Compound	Space group	Case	Functional	Remark	Result	expt.
tetragonal intermetallic VAu₄	I4/m	-	rSCAN	-	DOS within ~0.2 eV of EF 0.599 states/eV per atom; DOS spin polarization near EF 50.30 %; largest atomic spin magnetic moment 2.098 μ_B	ordered moment 1 μB (for V, pulsed-field magnetization)
(110)-oriented CsCl-type MnPd surface	-	4.3 Å slab	r2SCAN	not the ground state	DOS within ~0.2 eV of EF 0.340 states/eV per atom; DOS spin polarization near EF -26.39 %; largest atomic spin magnetic moment 4.243 μ_B	-
HfVO4	P21/c	(001) surface, 10.2 Å film	PBEsol	-	DOS within ~0.2 eV of EF 0.386 states/eV per atom; DOS spin polarization near EF 99.88 %; largest atomic spin magnetic moment 1.130 μ_B	-
Cu3Au-type Ni₃Pt	-	-	LDA	-	DOS within ~0.2 eV of EF 1.700 states/eV per atom; DOS spin polarization near EF -61.63 %; largest atomic spin magnetic moment 0.637 μ_B	-
niccolite (AsNi)	-	(101̄0) face, 12.7 Å slab	optB88-vdW	-	DOS within ~0.2 eV of EF 0.629 states/eV per atom	-
orthorhombic intermetallic PtNi₂Al₃	Cmmm	-	PBEsol	-	DOS within ~0.2 eV of EF 0.384 states/eV per atom	-
monoclinic intermetallic AgAl₅	C2/m	-	r2SCAN	-	DOS within ~0.2 eV of EF 0.337 states/eV per atom	-
hexagonal intermetallic Ag₃Cd	P6₃/mmc	-	r2SCAN	doubtful	DOS within ~0.2 eV of EF 0.233 states/eV per atom	-
epsilon-Au₃In	-	-	PBE+D3(BJ)	-	DOS within ~0.2 eV of EF 0.294 states/eV per atom	-
(110)-oriented cubic Cr surface	Im3̄m	4.0 Å slab	optB88-vdW	doubtful	DOS within ~0.2 eV of EF 1.316 states/eV per atom	-
(001)-oriented rock-salt NTh surface	Fm3̄m	10.2 Å slab	r2SCAN	-	DOS within ~0.2 eV of EF 0.408 states/eV per atom	-
Re2C	P63/mmc	-	PBEsol	-	DOS within ~0.2 eV of EF 0.236 states/eV per atom	-
(112̄0)-oriented rhombohedral intermetallic CuZn surface	R3̄m	5.3 Å slab	PBE+D3	-	DOS within ~0.2 eV of EF 0.317 states/eV per atom	-
(001)-oriented MnP-type NiSi surface	-	11.0 Å slab	PBE	-	DOS within ~0.2 eV of EF 0.369 states/eV per atom	-
hexagonal Na₆SiTe	P6̄m2	-	LDA	-	DOS within ~0.2 eV of EF 0.231 states/eV per atom	-
(001)-oriented B1 InN surface	-	11.6 Å slab	PBE	doubtful	DOS within ~0.2 eV of EF 0.059 states/eV per atom	-
ZrN (zirconium nitride)	-	(101̄0) slab, t ≈ 8 Å, outermost Zr atoms replaced with Nb	PBE	-	DOS within ~0.2 eV of EF 0.409 states/eV per atom	-
(100)-oriented tetragonal intermetallic Ca₂Au₂Pb surface	P4/mbm	7.9 Å slab	LDA	doubtful	DOS within ~0.2 eV of EF 0.596 states/eV per atom	-
monoclinic NiPS₄	C2/m	2D sheet, 2 ML	LDA	-	DOS within ~0.2 eV of EF 0.559 states/eV per atom; largest atomic spin magnetic moment 0.000 μ_B	-
Sr2AuC	-	(001) film, about 10 Å thick, with Hg for the outermost Au	r²SCAN+D3(BJ)	-	DOS within ~0.2 eV of EF 1.041 states/eV per atom	-
trigonal CGe₃	P3m1	-	r2SCAN	-	DOS within ~0.2 eV of EF 0.153 states/eV per atom; ⟨vF⟩ 4.675 10⁵ m/s	-
rhombohedral TiNiSi₄ (titanium nickel silicide)	R3̄m	(112̄0) face, 5.5 Å slab	LDA	-	DOS within ~0.2 eV of EF 0.590 states/eV per atom	-
CoNiGeSi	P21	(100) surface, 9.2 Å film	PBE	-	DOS within ~0.2 eV of EF 0.628 states/eV per atom	-
orthorhombic TiCrO₄ (titanium chromium oxide)	Cmmm	-	optB88-vdW	-	DOS within ~0.2 eV of EF 0.267 states/eV per atom; DOS spin polarization near EF 100 %; largest atomic spin magnetic moment 1.968 μ_B	-
cubic intermetallic Cu₃Ni	Pm3̄m	-	AM05	-	DOS within ~0.2 eV of EF 0.525 states/eV per atom	-
PtAuSn8	C222	-	WC	-	DOS within ~0.2 eV of EF 0.388 states/eV per atom	-
orthorhombic Ta₂VSi₆ (tantalum vanadium silicide)	C222	-	vdW-DF	-	DOS within ~0.2 eV of EF 0.394 states/eV per atom	-
hexagonal Hf₂S (hafnium sulfide)	P6₃/mmc	(101̄0) face, 11.7 Å slab	vdW-DF-cx	-	DOS within ~0.2 eV of EF 0.729 states/eV per atom	-
orthorhombic intermetallic NbW	Cmmm	-	PBEsol+SOC	-	DOS within ~0.2 eV of EF 0.644 states/eV per atom; ⟨vF⟩ 7.151 10⁵ m/s	-
rock-salt LuS	Fm-3m	(001) surface, 5.3 Å film	PBEsol	doubtful: the k-mesh, or the interpolation on it, may be too coarse	DOS within ~0.2 eV of EF 0.365 states/eV per atom	-
(101)-oriented tetragonal Ba₂Cu₃O₆Y surface	-	7.4 Å slab	r2SCAN	-	DOS within ~0.2 eV of EF 0.515 states/eV per atom	-
orthorhombic TaWSi₄ (tantalum tungsten silicide)	Cmmm	(100) face, 6.9 Å slab	vdW-DF-C09	-	DOS within ~0.2 eV of EF 0.712 states/eV per atom	-